First-principles data

Experiment gives ScRu (Pm-3m) a volume of 16.43 Å³/atom (diffraction). With DFT-PBE, we obtain for B2 ScRu in Pm-3m a volume per atom of 17 Å³/atom.

With MACE-MPA-0 (machine-learned potential), we obtain for EuZrO2S in P4/mmm, no. 123 a volume per atom of 18 Å³/atom.

With MACE-MPA-0 (machine-learned potential), we obtain for Co7Cu in C2/m, no. 12 (uniaxial strain ε = -1% along [001]) a volume per atom of 11 Å³/atom.

With DFT-PBE, we obtain for CaSnZr2O6 in P4/mmm (at 4 GPa) a volume per atom of 14 Å³/atom.

Calculations on ordered Mg0.5Zn0.5Se0.5Te0.5 in Pmm2, no. 25 ((001)-plane biaxial strain: +1.5%) with WC yield a volume per atom of 28 Å³/atom.

As measured, GaP (F-43m) has a volume of 20.24 Å³/atom (diffraction). With LAK, we obtain for gallium phosphide a volume per atom of 21 Å³/atom.

Calculations on Mg6SiSnGe in Imm2, no. 44 ((010)-plane biaxial strain: +1.6%) with DFT-PBE yield a volume per atom of 24 Å³/atom.

When unstrained LaMnSi2 (Cmcm) is measured, the volume is 18.86 Å³/atom (293 K, diffraction). With MACE-MPA-0 (machine-learned potential), we obtain for LaMnSi2 in Cmcm, no. 63 ((010)-plane biaxial strain: +2%) a volume per atom of 20 Å³/atom.

In the lab, Si (Fd-3m) shows a volume of 20.02 Å³/atom (298 K, diffraction). Calculations on silicon with DFT-PBE yield a volume per atom of 20 Å³/atom.

Calculations on ordered ZnS0.8Se0.2 in R3m, no. 160 with MACE-MPA-0 (machine-learned potential) yield a volume per atom of 21 Å³/atom.

With vdW-DF2, we obtain for PbHgSSe in P3m1, no. 156 (at 2 gigapascals) a volume per atom of 34 Å³/atom.

Calculations on ordered CdSe0.4Te0.6 in I-4m2, no. 119 (at 3 gigapascals) with DFT-PBE yield a volume per atom of 31 Å³/atom.

Calculations on ordered In0.125Al0.875N in Cm, no. 8 (uniaxial strain ε = +0.8% along [100]) with PET-OMat-S (machine-learned potential) yield a volume per atom of 11 Å³/atom.

Calculations on TlNaSn2I6 in P4/mmm with PET-MAD-S 1.6 (machine-learned potential) yield a volume per atom of 47 Å³/atom.

With DFT-PBEsol, we obtain for Ba2SnTiO6 in P4/mmm, no. 123 (at 6 gigapascals) a volume per atom of 13 Å³/atom.

In the lab, FeSe (P4/nmm) at ambient pressure shows a volume of 19.66 Å³/atom (295 K, diffraction). Calculations on iron selenide in Cmme, no. 67 (at 1 gigapascals) with rev-vdW-DF2 yield a volume per atom of 18 Å³/atom.